Calculated properties

Sr2MnO4 (space group I4/mmm), neutral Mn-on-Sr antisite, 28-atom cell, from the pure elements
functional: WC
remark: doubtful: it includes the strain energy of another functional's geometry
energy of formation: 4.9 eV

zinc-blende cadmium sulfide (space group F-43m, #216)
functional: DFT-PBE
V/N: 26 Å^3/atom
experiment: volume 24.81 Å³/atom (diffraction)

rhombohedral PbSiGe2 (space group R3m, #160), (11-20) face, film thickness 6.3 Å
functional: PET-MAD-S 1.6 (machine-learned potential)
surface energy γ: 0.7 J/m^2

rhombohedral ordered Mg0.5Zn0.5O (space group R-3m, #166), (10-10) face, film thickness 4.3 Å
functional: PBE+D3(BJ)
CBM depth below vacuum: 2.7 eV

orthorhombic NiSi (nickel monosilicide) (space group Pmmn, #59), (010) face, film thickness 16.3 Å
functional: DFT-PBEsol
electronic density of states near the Fermi level (within about 0.2 eV): 0.305 states/eV per atom

Cu (copper), (001)-oriented film, thickness ~11 Å, Al replacing the outermost Cu atoms
functional: DFT-PBE
calculated energy gap: 0.0 eV

tetragonal TaSi2 (tantalum disilicide) (space group I4/mmm, #139)
functional: PET-OMAD-S (machine-learned potential)
E_form: -0.5 eV atom⁻¹
experiment: TaSi2 (P6222): formation enthalpy -28 kcal/mol (298 K)

Al2O3 (space group R-3)
functional: PBE0@PBE
calculated widest gap in the density of states around EF: 8.608 eV
calculated energy gap between occupied and unoccupied states: 8.608 eV
experiment: Al2O3 (sapphire, R-3c): band gap 9.0 eV (300 K)

triclinic Li2AsPSe4 (space group P1, #1)
functional: DFT-PBE
V/N: 22 Å^3/atom

monoclinic BiSbTe3 (space group P21/m, #11), two-dimensional (2D) nanosheet, N = 2 layers
functional: PET-OMat-S+D3(BJ) (machine-learned potential)
cleaving energy: 0.4 J/m^2

Ta2W4CN5 (space group Cm), O substituting for N (site 2 of 5), 20% O
functional: DFT (LDA)
electronic density of states near the Fermi level (within about 0.4 eV): 0.339 states/eV per atom

orthorhombic Hf3CoRu2B3 (space group Amm2, #38)
functional: DFT (r2SCAN)
remark: doubtful: it includes the strain energy of another functional's geometry
ΔH_mix relative to HfRuB (P-62m) and HfCoB (P-62m): 8.264 meV atom⁻¹

wurtzite boron phosphide (space group P63mc, #186), neutral phosphorus self-interstitial, in the boron-rich limit, using a cell of 36 atoms
functional: MACE-MPA-0 (machine-learned potential)
energy of formation: 5.4 eV

orthorhombic ordered Sn0.5Ge0.5Se (space group Pmc21, #26)
functional: DFT (LDA)
me*: 0.24 m_e

trigonal TiTaNbC3 (space group P3m1, #156)
functional: DFT-PBE
electronic density of states near the Fermi level (within about 0.4 eV): 0.334 states/eV per atom

SnPtS4 (space group P2/m), sheet, 2 layers
functional: DFT-PBEsol
calculated energy gap: 1.2 eV